Calculated properties

Formula, Symmetry, System, measured, Theory, Remark, Result
AuCu3-type UPb3, Pm-3m, -, "band gap = 0 eV (a metal, no gap)", DFT (LDA), not the ground state, calculated electronic band gap 0.00 eV
holmium nickel borocarbide, "I4/mmm, #139", "(100) surface, 5.2-Å-thick slab", -, DFT (PBEsol), -, DOS within ~0.2 eV of E_F 1.059 states/eV per atom; spin polarization P close to the Fermi level -56.48 %; maximum local spin moment 3.704 μB
In3Bi3Se7S, "R3m, #160", -, -, DFT (r2SCAN), -, calculated electronic band gap 0.00 eV
ZrSn2Se6, "P-3m1, #164", "Sb on the Se site (Sb_Se) (site 3 of 3), 1 of 24 replaced", -, PET-OMat-S+D3(BJ) (machine-learned potential), -, substitutional energy 1.42 eV
YPt2Ga, -, "(10-10)-oriented slab, ~11 Å thick, indexed on the ordered crystal's axes", -, DFT (PBEsol), -, DOS within ~0.2 eV of E_F 0.481 states/eV per atom
ditungsten trinitride, "Cm, #8", "Sn on the W site (Sn_W) (site 1 of 3), 1 of 12 replaced", -, DFT (r2SCAN), -, DOS within ~0.4 eV of E_F 0.185 states/eV per atom
BaHOBr, Pnma, "(010) surface, 8.6 Å film", -, DFT (PBEsol), -, calculated electronic band gap 4.33 eV
Ga3Al5As4Sb4, "R3m, #160", "Si on the Sb site (Si_Sb) (site 4 of 4), 1 of 12 replaced", -, HISS, doubtful, net spin magnetic moment per cell 0.000 μB; maximum local spin moment 0.049 μB
Rh5Pt, "P4/mmm, #123", "(110) surface, 3.8-Å-thick slab", -, DFT (r2SCAN), -, DOS within ~0.2 eV of E_F 2.112 states/eV per atom
RuRhCo, "I4mm, #107", "neutral Rh monovacancy (V_Rh), 27-atom cell, chemical potentials of the pure elements", -, hybrid DFT (HSE06), doubtful: it includes the strain energy of another functional's geometry, E_form 1.66 eV
PtAu5Cu6, "Immm, #71", -, -, DFT (PBEsol), -, DOS within ~0.4 eV of E_F 0.267 states/eV per atom
La4AgZn3, "P4/mmm, #123", "Y on the La site (Y_La) (next to 4 Ag, 6 La and 4 Zn), 1 of 16 replaced", -, hybrid DFT (HSE06), -, substitutional energy -0.03 eV